DFT results

With HSE, we obtain for orthorhombic VSe (space group Cmcm) a net spin moment of 0.00 Bohr magnetons per atom.

With WC, we obtain for cubic MnCo<sub>2</sub>Sn (space group Fm-3m) a net spin moment of 1.26 Bohr magnetons per atom. Experimentally, MnCo2Sn (Fm-3m) has a saturation moment per atom of 1.225 μB (polycrystal, 4.2 K, magnetisation at 70 kOe).

With MVS, we obtain for orthorhombic ScCo (space group Cmcm) (at the lattice parameters of YCo) a net spin moment of 0.32 Bohr magnetons per atom.

With LDA, we obtain for cubic Ni<sub>3</sub>Sn (space group Pm-3m) (at the lattice parameters of Ni<sub>3</sub>Fe) a net spin moment of 0.00 Bohr magnetons per atom.

Calculations on CdMnSSe (space group Pmm2) (spins alternating (110) planes) with HSE yield a net spin moment of 0.00 Bohr magnetons per atom.

Calculations on orthorhombic FePt<sub>2</sub>B (space group Pnma) with r²SCAN yield a net spin moment of 0.77 Bohr magnetons per atom.

With OFR2, we obtain for tetragonal MnFe<sub>5</sub>Cd<sub>4</sub> (space group P4/mmm) (at the lattice parameters of MnFe<sub>5</sub>Ga<sub>4</sub>) a net spin moment of 1.12 Bohr magnetons per atom.

Calculations on cubic perovskite SrFeO<sub>3</sub> (space group Pm-3m) with rSCAN yield a net spin moment of 0.78 Bohr magnetons per atom. Experimentally, SrFeO3 (Pm-3m) has a saturation moment per atom of 0.7 μB (in a saturating field, 4 K, pulsed-field magnetization along [111]).

Calculations on Fe3Se4 (space group Fd-3m) with optB86b-vdW (remark: not the ground state; doubtful: the result may owe much to the strain of another method's geometry) yield a net spin moment of 0.93 Bohr magnetons per atom. Measurements on Fe3Se4 (C2/m) find a saturation moment per atom of 0.1671 μB (powder, experimental value quoted from Tewari 2020).

Calculations on RuNi2Pt2Pd (space group P4mm) with r²SCAN (remark: doubtful) yield a net spin moment of 0.22 Bohr magnetons per atom.

With r²SCAN, we obtain for hexagonal TiPt<sub>6</sub>Ge<sub>6</sub> (space group P6/mmm) a net spin moment of 0.09 Bohr magnetons per atom.

Calculations on KCr2F7 (space group Cmmm) with HSE (remark: not the ground state) yield a net spin moment of 0.60 Bohr magnetons per atom.

Calculations on trigonal Mn<sub>6</sub>CN<sub>2</sub> (space group P-31m) with GGA-PBEsol yield a net spin moment of 1.19 Bohr magnetons per atom.

With r²SCAN, we obtain for cubic CuAl<sub>2</sub>O<sub>4</sub> (space group Fd-3m) (+0.5% uniaxial deformation along [111]) a net spin moment of 0.14 Bohr magnetons per atom.

Calculations on rhombohedral Co<sub>4</sub>Ag<sub>3</sub> (space group R-3m) with r²SCAN yield a net spin moment of 1.08 Bohr magnetons per atom.

Calculations on rhombohedral FeBi<sub>6</sub>O<sub>12</sub> (space group R-3) with HSE yield a net spin moment of 0.21 Bohr magnetons per atom.

With LDA, we obtain for V2Fe (space group P-3m1) (on the lattice of V2Ru) a net spin moment of 0.00 Bohr magnetons per atom.

With WC, we obtain for tetragonal HfVO<sub>4</sub> (space group P4/nmm) a net spin moment of 0.17 Bohr magnetons per atom.

Calculations on hexagonal Mg<sub>2</sub>LaSmCu<sub>4</sub> (space group P-6m2) (-1% uniaxial deformation along [0001]) with GGA-PBEsol yield a net spin moment of 0.75 Bohr magnetons per atom.

Calculations on FeVO<sub>4</sub>-IV with GGA-PBEsol yield a net spin moment of 0.80 Bohr magnetons per atom.

Calculations on cubic perovskite TlNiF3 (space group Pm-3m) (-1% biaxial strain in the (110) plane) with GGA-PBEsol yield a net spin moment of 0.00 Bohr magnetons per atom. As measured, unstrained TlNiF3 (6H, P63/mmc) has a saturation moment per atom of 0.084 μB (77 K).

With rVV10, we obtain for α-O (space group C2/m) (started as C2/m) a net spin moment of 1.00 Bohr magnetons per atom.

With HSE, we obtain for PuIn2 (space group Cmmm) (+0.75% biaxial strain in the (100) plane) (remark: not the ground state) a net spin moment of 0.00 Bohr magnetons per atom.

With PBEsol+D3(BJ)-ATM, we obtain for hexagonal UAuGa (space group P6<sub>3</sub>/mmc) a net spin moment of 0.88 Bohr magnetons per atom.

Calculations on rhombohedral CoAl<sub>6</sub> (space group R-3m) (collinear AFM, moments changing sign from one (0001) plane to the next) with GGA-PBEsol yield a net spin moment of 0.00 Bohr magnetons per atom.

Calculations on trigonal SnMn<sub>2</sub>F<sub>6</sub> (space group P-31m) with GGA-PBEsol yield a net spin moment of 1.11 Bohr magnetons per atom.

Calculations on orthorhombic Co<sub>4</sub>AgCu (space group Amm2) with GGA-PBEsol yield a net spin moment of 1.12 Bohr magnetons per atom.

Calculations on ZrTa2TiO8 (space group P2/m) (at 7.5 GPa) with HSE yield a net spin moment of 0.17 Bohr magnetons per atom.

Calculations on rhombohedral H<sub>6</sub>NiO<sub>3</sub>F<sub>3</sub> (space group R3m) with GGA-PBEsol yield a net spin moment of 0.08 Bohr magnetons per atom.

Calculations on hexagonal Cd<sub>2</sub>WVN<sub>4</sub> (space group P-6m2) (at the lattice parameters of Cd<sub>2</sub>WMoN<sub>4</sub>) with LDA yield a net spin moment of 0.05 Bohr magnetons per atom.

Calculations on U2Co3Si (space group P63/mmc) (+3.6% biaxial strain in the (0001) plane) with BEEF-vdW yield a net spin moment of 0.38 Bohr magnetons per atom.

Calculations on CrVZrN3 (space group P3m1) (+0.75% biaxial strain in the (0001) plane) with LDA yield a net spin moment of 0.30 Bohr magnetons per atom.